{"formula": "H4ScNF4", "sg": "I4/mcm", "xc": "DFT (LDA)", "computed E_g [eV]": 6.17}
{"formula": "LaAlTa2S8", "sg": "#8", "case": "-1% equibiaxial strain in (001)", "xc": "DFT-PBE", "E_strain [meV per atom]": 1.475, "direction-averaged in-plane stress σ_ip (positive for tension) [GPa]": -0.983}
{"formula": "LaYAl2O6", "sg": "#155", "case": "+1.2% equibiaxial strain in (0001)", "xc": "MACE-MPA-0 (machine-learned potential)", "average volume per atom [Å³ per atom]": 11.0}
{"formula": "HfGeCSi", "sg": "P3m1", "xc": "rev-vdW-DF2", "computed E_g [eV]": 0.00}
{"formula": "VPtTe4", "sg": "#10", "case": "at p = 8 GPa", "xc": "DFT (LDA)", "N(E) within ~0.2 eV of E_F [states/eV per atom]": 0.664, "spin polarization near E_F [%]": 15.77, "maximum local spin moment [μB]": 1.050}
{"formula": "chalcopyrite ZnSnP2", "xc": "DFT (r2SCAN)", "average volume per atom [Å³ per atom]": 22.6}
{"formula": "LaFeCu4In", "sg": "R-3m", "xc": "DFT-PBE", "maximum local spin moment [μB]": 2.530}
{"formula": "Sc2OSeTe", "sg": "#8", "xc": "DFT-PBE", "remark": "doubtful: it includes the strain energy of another functional's geometry", "total-energy difference E − E(ordered R3m) [meV per atom]": -38.07}
{"formula": "GeC", "case": "ultrathin sheet, uniaxially strained by +0.8% along a shortest lattice vector", "xc": "revPBE+D3(BJ)", "E_strain [meV per atom]": 1.210, "uniaxial stress as force per unit width (positive for tension) [N/m]": 1.093}
{"formula": "Li2NiCo3O8", "sg": "R3m", "case": "at 4.5 GPa", "xc": "DFT-PBE", "N(E) within ~0.4 eV of E_F [states/eV per atom]": 0.564, "spin polarization near E_F [%]": 19.16, "maximum local spin moment [μB]": 1.504}
{"formula": "YScGa2O6", "sg": "#164", "case": "+3% equibiaxial strain in (10-10)", "xc": "DFT-PBEsol", "hole effective mass (harmonic mean over directions) [m₀]": 1.181, "E_strain [meV per atom]": 16.30, "direction-averaged in-plane stress σ_ip (positive for tension) [GPa]": 7.542}
{"formula": "HfZrP2Br2", "case": "sheet, on the lattice of HfZrP2Cl2", "xc": "HSE06@PBE", "remark": "doubtful", "electron affinity (EA) [eV]": 4.13}
{"formula": "ordered Mg0.5Zn0.5O", "sg": "#122", "xc": "DFT-PBE", "C33 [GPa]": 154.0, "C44 [GPa]": 71.38}
{"formula": "ordered ZnSe0.6Te0.4", "sg": "#44", "xc": "PBE+D3(BJ)", "computed E_g [eV]": 0.80}
{"formula": "MnPTe3", "sg": "#5", "xc": "rev-vdW-DF2", "net spin moment [μB/atom]": 0.01}
{"formula": "MgO", "lab value": "shear modulus = 130 GPa, Young's modulus = 320 GPa (cubic), C11 = 286 GPa (periclase, single crystal, 298 K), C12 = 95.08 GPa (NaCl type, single crystal, 298 K), C44 = 155 GPa (rocksalt (cubic periclase), single crystal, 300 K, Brillouin light scattering)", "xc": "DFT-PBE", "G_H [GPa]": 119.9, "E_VRH [GPa]": 285.0, "C11 [GPa]": 275.0, "C12 [GPa]": 91.09, "C44 [GPa]": 143.2}
{"formula": "monoclinic RbTaO3", "sg": "#12", "xc": "DFT-PBEsol", "minimum first-shell coordination distance d_min of O [Å]": 1.824, "distance from O to its farthest first-shell neighbor [Å]": 2.064}
{"formula": "MoAg", "sg": "Cmmm", "case": "-2.4% biaxial strain in the (010) plane", "xc": "DFT-PBEsol", "computed E_g [eV]": 0.00}
{"formula": "Sc2Ge2Te5", "sg": "P-3m1", "case": "-1.2% biaxial strain in the (0001) plane", "xc": "DFT (LDA)", "E_strain [meV per atom]": 2.413, "direction-averaged in-plane stress σ_ip (positive for tension) [GPa]": -1.202}
{"formula": "Sc2O3", "sg": "#12", "lab value": "Sc2O3 (Ia-3): band gap = 6.3 eV", "xc": "mBJ", "computed E_g [eV]": 5.29}
{"formula": "ScSnSbTe4", "case": "ultrathin sheet", "xc": "DFT (r2SCAN)", "remark": "doubtful", "ionization energy [eV]": 4.53}
{"formula": "Hf6VSiC4", "sg": "#187", "xc": "DFT (r2SCAN)", "E_f [eV atom⁻¹]": -0.83}
{"formula": "CaCdAsCl", "sg": "#187", "xc": "DFT-PBE", "remark": "doubtful: it includes the strain energy of another functional's geometry", "E_f [eV atom⁻¹]": -1.09}
{"formula": "CaCu5-type LaNi5", "xc": "PW91", "net spin moment [μB/atom]": 0.24}
{"formula": "SrNbAsO6", "sg": "P312", "xc": "MACE-MPA-0 (machine-learned potential)", "lowest q = 0 optical phonon frequency ν_opt (minus sign if imaginary) [cm⁻¹]": 69.59}
{"formula": "Zn2Ge2C3", "sg": "#160", "xc": "DFT-PBE", "E_f [eV atom⁻¹]": 0.81}
{"formula": "GdLa3Cu5As8", "sg": "#38", "xc": "PBE+U", "net spin moment [μB/atom]": 0.41}
{"formula": "alpha′-Ag3In", "case": "-0.8% equibiaxial strain in (111)", "xc": "WC", "remark": "doubtful", "N(E) within ~0.2 eV of E_F [states/eV per atom]": 0.316}
{"formula": "Hf2ZrCr2N5", "sg": "R3m", "case": "+1.5% biaxial strain in the (0001) plane", "xc": "DFT-PBEsol", "average volume per atom [Å³ per atom]": 10.5}
{"formula": "demicheleite-(Cl) (BiSCl)", "sg": "Pnma", "case": "-3% uniaxial strain along [010]", "xc": "DFT (LDA)", "hole effective mass (harmonic mean over directions) [m₀]": 0.534, "E_strain [meV per atom]": 3.768, "uniaxial stress σ (positive in tension) [GPa]": -1.720}
{"formula": "ordered CuSe0.5Te0.5", "sg": "#187", "case": "-1.6% [0001] uniaxial strain", "xc": "DFT-PBEsol", "N(E) within ~0.2 eV of E_F [states/eV per atom]": 0.537, "Fermi velocity averaged over the Fermi surface [10⁵ m/s]": 6.887, "E_strain [meV per atom]": 1.112, "uniaxial stress σ (positive in tension) [GPa]": -1.173}
{"formula": "Co4Al3Si", "sg": "#146", "case": "biaxially strained by +1.6% in the (0001) plane, cell otherwise fixed", "xc": "DFT (r2SCAN)", "net spin moment [μB/atom]": 0.36}